PBEsol run on ZnGe2O5 (Cmcm) finished: theoretical lowest direct bandgap = 1.718 eV
LDA run on CdMnAsCl (P-6m2) finished: net magnetic moment μ = 1.25 μB per atom
r2SCAN run on MgZnSe2 (R-3m) (remark: without LO-TO splitting) finished: highest optical phonon frequency at Γ = 274 1/cm
LDA run on Co3Ni2 (C2/m) finished: net magnetic moment μ = 1.21 μB per atom; vs expt.: Co0.6Ni0.4 (alloy, Fm-3m): saturation moment per atom = 1.33 μB
rev-vdW-DF2 run on Ti3Ni2Al4 (C222) finished: density of states within about 0.2 eV of the Fermi energy = 0.883 states/eV per atom
PBEsol run on Na₂PdC₂ (sodium palladium carbide) (P3̄m1), -1% biaxial strain in the (0001) plane finished: average electron effective mass = 0.21 m_0
PBEsol run on Re-Fe-Sn compound Re₅FeSn₂ (Amm2), at 15 GPa finished: cell parameter a = 4.438 angstrom, cell length b = 5.265 angstrom, c = 10.07 angstrom, crystal density = 17.28 g/cm³, mean nearest-neighbour distance = 2.561 angstrom, average distance from the Re site to its 12 nearest neighbors = 2.755 angstrom
SevenNet-l3i5 (machine-learned potential) run on Hf₃CrN₄ (hafnium chromium nitride) (Pm3̄m) finished: minimum optical phonon frequency ω_min at the Γ point (imaginary modes negative) = -146.4 1/cm
PBE run on ReWS₄ (rhenium tungsten sulfide) (P6̄m2), on the lattice of TaWS4 finished: net magnetic moment μ = 0.08 μB per atom
rigid-ion Morse (force field) run on BaSrZr2O6 (Pmm2), -3% uniaxial strain along [100] (remark: doubtful) finished: strain-induced change in total energy = 16.87 meV per atom, stress along the uniaxial loading direction (positive for tension) = -13.06 GPa
rSCAN run on GeSi₂ (P3̄m1), -2.4% uniaxial strain along [1-100] finished: volume per atom = 20.7 A^3/atom
vdW-DF-cx run on Al2PI (P-6m2), on the lattice of Al2PBr finished: density of states within about 0.2 eV of the Fermi energy = 0.341 states/eV per atom
r2SCAN run on ScAu2FeO4 (C2/m), +1% biaxial strain in the (001) plane finished: volume per atom = 13.3 A^3/atom
LDA run on Pd-Ni-Al compound PdNi₅Al₆ (C2/m), +1.5% biaxial strain in the (010) plane finished: density of states within about 0.4 eV of the Fermi energy = 0.409 states/eV per atom
MACE-MPA-0 (machine-learned potential) run on VO2 (I4/mmm), +0.5% biaxial strain in the (100) plane finished: volume per atom = 24.5 A^3/atom; vs expt.: unstrained VO2 (P21/c): volume = 9.79 Å³/atom (diffraction)
PBE run on CsCrP₂Se₇ (C2), at 1.5 GPa finished: volume per atom = 28.4 A^3/atom